{"formula": "ordered Hf₀.₅Ti₀.₅SSe", "sg": "P3m1", "xc": "rVV10", "average volume per atom [A^3/atom]": 23.0}
{"formula": "CdBe₄S₄Se", "sg": "I4̄m2", "xc": "r²SCAN", "average volume per atom [A^3/atom]": 16.8}
{"formula": "InAlPSb", "sg": "Pmm2", "case": "at 1.5 GPa", "xc": "r²SCAN+D4", "average volume per atom [A^3/atom]": 26.4}
{"formula": "CdPbSe₂", "sg": "P4/mmm", "xc": "SCAN+rVV10", "average volume per atom [A^3/atom]": 25.9}
{"formula": "MgHfN₂", "sg": "R3̄m", "case": "-1% uniaxial strain along [0001]", "xc": "r²SCAN", "average volume per atom [A^3/atom]": 11.0}
{"formula": "L12 SnPt₃", "sg": "Pm3̄m", "xc": "r²SCAN", "average volume per atom [A^3/atom]": 16.4, "experiment": "volume 16.00 Å³/atom (diffraction)"}
{"formula": "Pt₄S₂SeOTe₄", "sg": "Cm", "xc": "rVV10", "average volume per atom [A^3/atom]": 21.7}
{"formula": "rock-salt CaO", "xc": "HSE06", "average volume per atom [A^3/atom]": 13.8, "experiment": "volume 13.92 Å³/atom (300 K, diffraction)"}
{"formula": "ordered Ta₀.₅Nb₀.₅W", "sg": "Pm", "xc": "r²SCAN", "average volume per atom [A^3/atom]": 16.8}
{"formula": "ordered Mo₀.₅W₀.₅S₃", "sg": "P4cc", "xc": "r²SCAN+D3(BJ)", "average volume per atom [A^3/atom]": 23.8}
{"formula": "ordered In₀.₂₅Al₀.₇₅Se", "sg": "P6₃mc", "case": "at 4.5 GPa", "xc": "CHGNet 0.3.0+D3(BJ) (machine-learned potential)", "average volume per atom [A^3/atom]": 22.1}
{"formula": "LaCuSb", "sg": "I41md", "xc": "MACE-MPA-0 (machine-learned potential)", "average volume per atom [A^3/atom]": 24.9}
{"formula": "SnC", "sg": "P42/mnm", "xc": "PBEsol", "average volume per atom [A^3/atom]": 16.7}
{"formula": "ordered Ba₀.₇₅Ca₀.₂₅S", "sg": "Cmmm", "xc": "HSE06", "average volume per atom [A^3/atom]": 30.4}
{"formula": "BaSrCrTaO₆", "sg": "F4̄3m", "xc": "PBEsol", "remark": "not the ground state", "average volume per atom [A^3/atom]": 12.4}
{"formula": "ordered La₂Sc₂Se₀.₅S₀.₅", "sg": "C2/m", "xc": "HISS+SOC", "average volume per atom [A^3/atom]": 29.0}